{"compound": "CaO2", "space_group": "Pa-3", "method": "G0W0 with the Bethe-Salpeter equation (from r2SCAN)", "remark": "estimated for the indirect exciton, with the direct one at 4.50 eV", "calculated optical gap by G0W0 and the Bethe-Salpeter equation [eV]": 4.39}
{"compound": "orthorhombic CaO₃Ti", "space_group": "Pnma", "method": "G0W0 with the Bethe-Salpeter equation (from r2SCAN)", "calculated optical gap by G0W0 and the Bethe-Salpeter equation [eV]": 3.82, "energy of the lowest direct exciton by G0W0 and the Bethe-Salpeter equation [eV]": 3.82, "calculated binding energy of the exciton that the optical gap counts [eV]": 0.42, "lab value": "band gap = 3.5 eV (perovskite, approximate)"}
{"compound": "rhombohedral LaAlO3", "space_group": "R-3c", "method": "G0W0 with the Bethe-Salpeter equation (from r2SCAN)", "remark": "estimated for the indirect exciton, with the direct one at 5.81 eV", "calculated optical gap by G0W0 and the Bethe-Salpeter equation [eV]": 5.70, "lab value": "band gap = 5.6 eV (perovskite)"}
{"compound": "olivine-type Mg₂S₄Si", "method": "G0W0 with the Wannier-Mott model (from r2SCAN)", "remark": "with the binding by the Wannier-Mott model", "calculated optical gap by G0W0 and the Bethe-Salpeter equation [eV]": 4.74}
{"compound": "CdCl₃K", "space_group": "Pnma", "method": "G0W0 with the Bethe-Salpeter equation (from r2SCAN)", "remark": "estimated for the indirect exciton, with the direct one at 5.75 eV", "calculated optical gap by G0W0 and the Bethe-Salpeter equation [eV]": 5.52}
{"compound": "O₄TcTl", "space_group": "I4₁/a", "method": "G0W0 with the Bethe-Salpeter equation (from r2SCAN)", "calculated optical gap by G0W0 and the Bethe-Salpeter equation [eV]": 3.43, "energy of the lowest direct exciton by G0W0 and the Bethe-Salpeter equation [eV]": 3.50, "calculated binding energy of the exciton that the optical gap counts [eV]": 1.01}
{"compound": "LiNaS", "space_group": "Pnma", "method": "G0W0 with the Bethe-Salpeter equation (from r2SCAN)", "calculated optical gap by G0W0 and the Bethe-Salpeter equation [eV]": 5.18, "energy of the lowest direct exciton by G0W0 and the Bethe-Salpeter equation [eV]": 5.18, "calculated binding energy of the exciton that the optical gap counts [eV]": 0.36}
{"compound": "ilmenite-type NaNbO₃", "method": "G0W0 with the Bethe-Salpeter equation (from r2SCAN)", "calculated optical gap by G0W0 and the Bethe-Salpeter equation [eV]": 4.91, "energy of the lowest direct exciton by G0W0 and the Bethe-Salpeter equation [eV]": 4.91, "calculated binding energy of the exciton that the optical gap counts [eV]": 1.37, "lab value": "NaNbO3 (orthorhombic perovskite, Pbcm): band gap = 3.45 eV"}
{"compound": "Na₄P₂S₇", "space_group": "Fmm2", "method": "G0W0 with the Bethe-Salpeter equation (from r2SCAN)", "calculated optical gap by G0W0 and the Bethe-Salpeter equation [eV]": 3.70, "energy of the lowest direct exciton by G0W0 and the Bethe-Salpeter equation [eV]": 3.70, "calculated binding energy of the exciton that the optical gap counts [eV]": 0.71}
{"compound": "monazite-type CaO₄S", "method": "G0W0 with the Bethe-Salpeter equation (from r2SCAN)", "remark": "estimated for the indirect exciton, with the direct one at 9.05 eV", "calculated optical gap by G0W0 and the Bethe-Salpeter equation [eV]": 8.94}
{"compound": "Cl₂N₂TiZr", "space_group": "P2₁/m", "method": "G0W0 with the Wannier-Mott model (from r2SCAN)", "remark": "with the binding by the Wannier-Mott model", "calculated optical gap by G0W0 and the Bethe-Salpeter equation [eV]": 2.19}
{"compound": "BeLiO₄P", "space_group": "I-4", "method": "G0W0 with the Bethe-Salpeter equation (from r2SCAN)", "remark": "estimated for the indirect exciton, with the direct one at 9.59 eV", "calculated optical gap by G0W0 and the Bethe-Salpeter equation [eV]": 9.09}
{"compound": "ordered inverse spinel Mg₂O₄Sn", "space_group": "P4₁22", "method": "G0W0 with the Bethe-Salpeter equation (from r2SCAN)", "remark": "estimated for the indirect exciton, with the direct one at 5.46 eV", "calculated optical gap by G0W0 and the Bethe-Salpeter equation [eV]": 5.37}
{"compound": "AlNaTe₂", "space_group": "I4/mcm", "method": "G0W0 with the Wannier-Mott model (from r2SCAN)", "remark": "with the binding by the Wannier-Mott model", "calculated optical gap by G0W0 and the Bethe-Salpeter equation [eV]": 2.57}
{"compound": "AlLi₃P₂", "space_group": "Ibam", "method": "G0W0 with the Wannier-Mott model (from r2SCAN)", "remark": "with the Wannier-Mott model standing in for that equation, estimated for the indirect exciton, with the direct one at 2.83 eV", "calculated optical gap by G0W0 and the Bethe-Salpeter equation [eV]": 2.57, "lab value": "AlLi3P2 (Cmce): band gap = 2.45 eV (powder, UV-Vis reflectance)"}
{"compound": "Li₆O₈WZr", "space_group": "P2", "method": "G0W0 with the Bethe-Salpeter equation (from r2SCAN)", "calculated optical gap by G0W0 and the Bethe-Salpeter equation [eV]": 4.52, "calculated binding energy of the exciton that the optical gap counts [eV]": 1.23}